CoNiSi₂ [Pmc2₁], (001) in-plane biaxial strain of -2.4%, no out-of-plane cell relaxation by PBE → mean density of states in a window of roughly ±0.2 eV centred on EF 0.330 states/eV per atom
Cd5SeTe4 [I4/mmm], at 4 GPa by LDA → mean density of states in a window of roughly ±0.2 eV centred on EF 0.411 states/eV per atom
GeSi₅W₃ [Cm], uniaxially strained by +3% along [010], zero transverse strain by LDA (remark: doubtful) → mean density of states in a window of roughly ±0.2 eV centred on EF 0.101 states/eV per atom
AlCo₂Cu [P4/mmm] by r2SCAN+rVV10 → mean density of states in a window of roughly ±0.2 eV centred on EF 0.805 states/eV per atom, Fermi velocity averaged over the Fermi surface 2.988 10⁵ m/s, spin polarisation near the Fermi level -51.75 %, largest on-site spin moment 1.165 μ_B
MoPt₅ [Cm], (001)-plane biaxial strain: +3% by rSCAN → mean density of states in a window of roughly ±0.2 eV centred on EF 0.863 states/eV per atom
WMoS6 [P4mm] by r²SCAN → mean density of states in a window of roughly ±0.2 eV centred on EF 0.221 states/eV per atom
MoReS₂Te₂ [P3m1], (0001)-plane biaxial strain: -0.8% by LDA → mean density of states in a window of roughly ±0.2 eV centred on EF 0.413 states/eV per atom
InN₂Y [P4/mmm] by PBE+D2 (remark: doubtful) → mean density of states in a window of roughly ±0.2 eV centred on EF 0.029 states/eV per atom
Ba₂O₆PTa [P4/mmm] by AM05 → mean density of states in a window of roughly ±0.2 eV centred on EF 0.046 states/eV per atom
Fe₅Ni [Cmmm] by PBEsol → mean density of states in a window of roughly ±0.2 eV centred on EF 0.870 states/eV per atom, spin polarisation near the Fermi level -45.25 %, largest on-site spin moment 2.749 μ_B
AsClLi₂ [P6̄m2], at 8 gigapascals by PBE → mean density of states in a window of roughly ±0.2 eV centred on EF 0.117 states/eV per atom
O₂SeSrV [P4/mmm], with the lattice vectors of SrNbO₂Se by revPBE → mean density of states in a window of roughly ±0.2 eV centred on EF 0.353 states/eV per atom
TaW [Cmmm] by WC → mean density of states in a window of roughly ±0.2 eV centred on EF 0.701 states/eV per atom, Fermi velocity averaged over the Fermi surface 6.771 10⁵ m/s
Al₄Cu₂NiPt [Pmm2], +6.75% shear deformation between [001] and [010] by PBE → mean density of states in a window of roughly ±0.2 eV centred on EF 0.260 states/eV per atom, E_strained − E_unstrained 4.294 meV atom⁻¹
C₂TiW [R3̄m] by r2SCAN+rVV10 → mean density of states in a window of roughly ±0.2 eV centred on EF 0.330 states/eV per atom
O₃SnZr₂ [P6̄m2] by PBEsol → mean density of states in a window of roughly ±0.2 eV centred on EF 0.522 states/eV per atom
Ni3CuAl4 [R-3m], +2% biaxial strain in the (0001) plane, other dimensions held by PBE → mean density of states in a window of roughly ±0.2 eV centred on EF 0.348 states/eV per atom
Cu₂Ir [I4/mmm], (110)-plane biaxial strain: -1.5% by AM05 → mean density of states in a window of roughly ±0.2 eV centred on EF 0.889 states/eV per atom, Fermi velocity averaged over the Fermi surface 3.770 10⁵ m/s, E_strained − E_unstrained 4.659 meV atom⁻¹, mean in-plane normal stress in the tension-positive convention -4.155 GPa
CuTi [P6̄m2], at 7.5 gigapascals by PW91+SOC → mean density of states in a window of roughly ±0.2 eV centred on EF 0.967 states/eV per atom, Fermi velocity averaged over the Fermi surface 3.136 10⁵ m/s
A15 Nb3Al [Pm-3n] by PBEsol → mean density of states in a window of roughly ±0.2 eV centred on EF 1.518 states/eV per atom
shandite-type Pb₂Rh₃S₂, (0001)-plane biaxial strain: -2% by LDA → mean density of states in a window of roughly ±0.2 eV centred on EF 0.459 states/eV per atom, E_strained − E_unstrained 10.30 meV atom⁻¹, mean in-plane normal stress in the tension-positive convention -5.026 GPa
fluorite-type AuIn₂, (001)-plane biaxial strain: -0.5% by PBE → mean density of states in a window of roughly ±0.2 eV centred on EF 0.352 states/eV per atom, Fermi velocity averaged over the Fermi surface 11.40 10⁵ m/s, E_strained − E_unstrained 0.257 meV atom⁻¹, mean in-plane normal stress in the tension-positive convention -0.372 GPa
N₂NbV [Pmm2], (001)-plane biaxial strain: +0.8% by r²SCAN → mean density of states in a window of roughly ±0.2 eV centred on EF 0.102 states/eV per atom, E_strained − E_unstrained 2.924 meV atom⁻¹, mean in-plane normal stress in the tension-positive convention 5.938 GPa
WC [Cmcm], -3.6% uniaxial strain along [100] by AM05 → mean density of states in a window of roughly ±0.2 eV centred on EF 0.406 states/eV per atom, Fermi velocity averaged over the Fermi surface 7.508 10⁵ m/s
Cl₆NiOs [C2] by PBE+D3(BJ) → mean density of states in a window of roughly ±0.2 eV centred on EF 0.515 states/eV per atom, largest on-site spin moment 1.282 μ_B
NiPd [P3̄m1] by PBEsol → mean density of states in a window of roughly ±0.2 eV centred on EF 2.010 states/eV per atom, Fermi velocity averaged over the Fermi surface 1.965 10⁵ m/s, spin polarisation near the Fermi level -75.22 %, largest on-site spin moment 0.848 μ_B
ZrTaSi4 [F222], on the lattice of TiTaSi4 by rSCAN → mean density of states in a window of roughly ±0.2 eV centred on EF 0.189 states/eV per atom
CuO₂Tl [R3̄m] by rVV10+U (remark: doubtful) → mean density of states in a window of roughly ±0.2 eV centred on EF 0.210 states/eV per atom
Ag₅CuSn₂ [Pmm2], +4.5% shear deformation between [010] and [100] by PBE+D3 → mean density of states in a window of roughly ±0.2 eV centred on EF 0.287 states/eV per atom
B2 rhodium aluminide [Pm3̄m] by r²SCAN → mean density of states in a window of roughly ±0.2 eV centred on EF 0.242 states/eV per atom, Fermi velocity averaged over the Fermi surface 6.126 10⁵ m/s, temperature of fusion (T_fus) 2678 K; vs measured: melting point = 2333 K (phase-diagram study by thermal analysis)
C₃GeSnTa₃ [R3m] by PBE → mean density of states in a window of roughly ±0.2 eV centred on EF 0.517 states/eV per atom
L10 FeNi [P4/mmm] by PBE → mean density of states in a window of roughly ±0.2 eV centred on EF 0.614 states/eV per atom, Fermi velocity averaged over the Fermi surface 4.614 10⁵ m/s, spin polarisation near the Fermi level -28.79 %, largest on-site spin moment 2.560 μ_B; vs measured: FeNi (alloy, Fm-3m): ordered moment = 2.6 μB (for Fe, neutron diffuse scattering)